Computed values

triclinic NaNpSn2Cl8 in P-1, no. 2 / r²SCAN+rVV10 / calculated band gap 1.82 eV
rhombohedral Ca3ScRhO6 in R-3c, no. 167 / HSE06 / calculated band gap 4.26 eV
trigonal Ca10(O2)(PO4)6 in P-3, no. 147 / HSE06 / calculated band gap 5.09 eV
trigonal TlErMgBr6 in P-31c, no. 163 / HSE06 (remark: 4f levels left out) / calculated band gap 4.60 eV
monoclinic Eu2Fe(BO3)2 in C2/m, no. 12 / HSE06 / calculated band gap 1.81 eV
rhombohedral La2ScCo9 in R-3m, no. 166 / HSE06 / calculated band gap 0.00 eV
tetragonal Ba2Au4Ga3Ge in P-4m2, no. 115 / r2SCAN / calculated band gap 0.00 eV
monoclinic K3LiIrO4 in C2/c, no. 15 / HSE06 / calculated band gap 2.56 eV
tetragonal Tm2Ni2Sn in P4/mbm, no. 127 / r2SCAN (remark: 4f levels left out) / calculated band gap 0.00 eV
BiFe2Si2O9 in P1 / HSE06 / calculated band gap 2.13 eV
Ti4V2In3C3 in C2/c / r2SCAN / calculated band gap 0.00 eV
DyPtGe in Pnma / r2SCAN (remark: 4f levels left out) / calculated band gap 0.00 eV
orthorhombic Ba5(BO3)3Cl in C2221, no. 20 / HSE06 / calculated band gap 5.35 eV
monoclinic Ta3Pd3Te14 in P21/m, no. 11 / HSE06 / calculated band gap 0.00 eV [experiment: band gap 0 eV (monoclinic layered, PdTe2 chains, metallic, no gap)]
monoclinic Tl2U3MoO12 in C2/m, no. 12 / HSE06 / calculated band gap 1.14 eV
rhombohedral GdSbTe3 in R3m, no. 160 / HSE06 / calculated band gap 1.10 eV
monoclinic GdY3Fe4O12 in Pm, no. 6 / HSE06 / calculated band gap 3.65 eV
cubic Cs2TiF6 in Fm-3m, no. 225 / HSE06 / calculated band gap 7.35 eV
orthorhombic La5Rh2Ag2 in Cmce, no. 64 / r2SCAN / calculated band gap 0.00 eV
rhombohedral KPmO2 in R-3m, no. 166 / HSE06 (remark: 4f levels left out) / calculated band gap 5.21 eV
orthorhombic Ca3AlP3 in Cmce, no. 64 / r2SCAN / calculated band gap 1.48 eV
monoclinic CsMnS2 in C2/c, no. 15 / HSE06 / calculated band gap 1.21 eV
cubic CrF3 in Fd-3m, no. 227 / r²SCAN+U / calculated band gap 3.45 eV
monoclinic Ca2HfWO6 in P21/c, no. 14 / r²SCAN+U / calculated band gap 1.73 eV